Simulation summary

| crystal | symmetry | case | measured | method | result |
|---|---|---|---|---|---|
| tetragonal CuCr2Se4 | I4_1/amd | - | CuCr2Se4 (Fd-3m): ordered moment = 2.64 μB (single crystal, for Cr, polarized neutron diffraction) | DFT (PBE) | D(E) averaged from about 0.4 eV below to about 0.4 eV above E_F 0.362 states/eV per atom; degree of spin polarisation around E_F 63.66 %; maximum site-projected spin moment 2.837 μB |
| TiZnGa2 | P4/mmm | - | - | DFT-LDA | D(E) averaged from about 0.4 eV below to about 0.4 eV above E_F 0.342 states/eV per atom |
| rhombohedral HfTi4N5 | R-3m | Na dopant on a Hf site (NaHf), 1 out of 4 | - | DFT (PBEsol) | D(E) averaged from about 0.4 eV below to about 0.4 eV above E_F 0.366 states/eV per atom |
| orthorhombic OsB2 | - | - | - | LAK | D(E) averaged from about 0.4 eV below to about 0.4 eV above E_F 0.194 states/eV per atom |
| tetragonal SrPd2AsP | I4mm | - | - | DFT (PBEsol) | D(E) averaged from about 0.4 eV below to about 0.4 eV above E_F 0.422 states/eV per atom |
| C49 TiSi2 | - | Ta dopant on a Ti site (TaTi), 1 out of 10 | - | DFT (PBE) | D(E) averaged from about 0.4 eV below to about 0.4 eV above E_F 0.301 states/eV per atom |
| cubic TiNbCo4 | F-43m | - | - | DFT (PBE) | D(E) averaged from about 0.4 eV below to about 0.4 eV above E_F 1.527 states/eV per atom; degree of spin polarisation around E_F -11.27 %; maximum site-projected spin moment 0.431 μB |
| rhombohedral Ga2NP | R3m | - | - | DFT (PBEsol) | D(E) averaged from about 0.4 eV below to about 0.4 eV above E_F 0.078 states/eV per atom |
| tetragonal MgY2Ge2 | P4/mbm | - | - | PW91 | D(E) averaged from about 0.4 eV below to about 0.4 eV above E_F 0.317 states/eV per atom |
| Si2GeSn | R3m | neutral Si interstitial, 28-atom cell | - | DFT (PBE) | D(E) averaged from about 0.4 eV below to about 0.4 eV above E_F 0.140 states/eV per atom |
| 1T-NbS2 | P-3m1 | neutral interstitial H (H_i), (0001)-oriented, in-plane biaxial strain of +1%, supercell size 27 atoms | - | PBE+D3(BJ) | D(E) averaged from about 0.4 eV below to about 0.4 eV above E_F 0.371 states/eV per atom |
| Ag3CuNi2Sn2 | Amm2 | - | - | DFT (PBEsol) | D(E) averaged from about 0.4 eV below to about 0.4 eV above E_F 0.490 states/eV per atom |